Calculations on InGa$_3$Se$_3$S in P3m1 with rev-vdW-DF2 yield a conduction-band effective mass of 0.11 m_0. With GGA-PBEsol, we obtain for YGaN$_2$ in R-3m (on the lattice of YInN2) a calculated energy band gap of 0.7 eV. Calculations on Pb$_5$OS$_4$ in I4/mmm with MACE-MPA-0 (machine-learned potential) yield an arithmetic mean of the Voigt and Reuss shear moduli of 21.66 GPa, a modulus of elasticity (Hill average) of 56.48 GPa, an elastic stiffness coefficient c$_{11}$ of 83.17 GPa, an elastic stiffness coefficient c$_{12}$ of 52.07 GPa, an elastic stiffness coefficient c$_{13}$ of 17.68 GPa and an elastic stiffness coefficient c$_{33}$ of 93.21 GPa. With rev-vdW-DF2, we obtain for CuAsH$_4$ in Cmmm an E$_f$ of 0.5 eV per atom. Calculations on Mo$_3$WS$_8$ in Imm2 with r2SCAN+rVV10 yield an orientationally averaged effective hole mass (harmonic average) of 0.706 m_0. Calculations on a sheet of GeSnTe4 with PBE+D3(BJ) (remark: doubtful) yield a DOS within ~0.2 eV of E$_F$ of 0.553 states/eV per atom. With r²SCAN, we obtain for SiGe$_5$N$_8$ in Pm (+3% biaxial strain in the (001) plane, other dimensions held) a mean nearest-neighbour (NN) spacing of 1.837 angstrom, a shortest Si nearest-neighbour distance of 1.754 angstrom and a maximum distance from Si to its first-shell neighbors of 1.827 angstrom. With PBEsol0, we obtain for monoclinic Sn2ZrGeS4Se4 in C2, No. 5 a calculated direct band gap of 2.984 eV. In the lab, In0.5Ga1.5O3 (alloy, monoclinic beta-Ga2O3 type (dominant), C2/m) shows a band gap of 4.55 eV (film). With HSE06@PBE, we obtain for Ga$_3$InO$_6$ in Cm (at 2.5 GPa) a calculated direct band gap of 3.473 eV. Calculations on BaPbRu2O6 in P42/mcm with GGA-PBE (remark: doubtful: it includes the strain energy of another functional's geometry) yield an E$_f$ of -1.3 eV per atom. Calculations on CoNi$_3$Si$_8$ in Cmmm (+3% biaxial strain in the (001) plane) with GFN1-xTB (tight binding) yield an average volume per atom of 15 Å³ per atom. With r²SCAN, we obtain for cubic WO$_3$ (-1% uniaxial strain along [110]) an orientationally averaged effective hole mass (harmonic average) of 1.649 m_0, a strain energy E$_s$ of 1.123 meV per atom and a uniaxial tensile stress (negative in compression) of -2.426 GPa.